DFT results

* Al6As2PSb3 in Pmm2: DFT (PBE) ΔE_f -0.32 eV per atom
* zirconium telluride ZrTe2 in P-3m1: DFT-LDA (remark: doubtful: it includes the strain energy of another functional's geometry) ΔE_f -0.94 eV per atom; vs lab value: formation enthalpy -294.1 kJ/mol (powder, 298.15 K, fluorine combustion calorimetry)
* SnPb2STe2 in Cm: DFT (PBE) (remark: doubtful: it includes the strain energy of another functional's geometry) ΔE_f -0.37 eV per atom
* SbSn2 in P2: DFT (r2SCAN) (remark: doubtful: it includes the strain energy of another functional's geometry) ΔE_f 0.13 eV per atom
* Bi2Sb4Se3Te6 in C2/m: PET-OMAD-S (machine-learned potential) (remark: doubtful: it includes the strain energy of another functional's geometry) ΔE_f -0.23 eV per atom
* Pb5S3SeTe in R3m: DFT (r2SCAN) (remark: doubtful: it includes the strain energy of another functional's geometry) ΔE_f -0.63 eV per atom
* titanium tin sulfide TiSn2S6 in C2/m, 2D sheet, layer number N = 1: AM05 (remark: doubtful: it includes the strain energy of another functional's geometry) ΔE_f -0.66 eV per atom
* BiSb3SeSTe4 in Cm: DFT-LDA (remark: doubtful: it includes the strain energy of another functional's geometry) ΔE_f -0.21 eV per atom
* NbBi2Y4SbO14 in C2/m: PW91 ΔE_f -2.62 eV per atom
* Mo2S3Se in Pmn2_1, 2D sheet, layer number N = 1: DFT-LDA (remark: doubtful: it includes the strain energy of another functional's geometry) ΔE_f -0.96 eV per atom
* niobium selenide NbSe2 in P6_3/mmc: PET-OMAD-S (machine-learned potential) (remark: doubtful: it includes the strain energy of another functional's geometry) ΔE_f -0.88 eV per atom
* Mo-Pb compound MoPb2 in P6_222: DFT (PBE) (remark: doubtful: it includes the strain energy of another functional's geometry) ΔE_f 0.70 eV per atom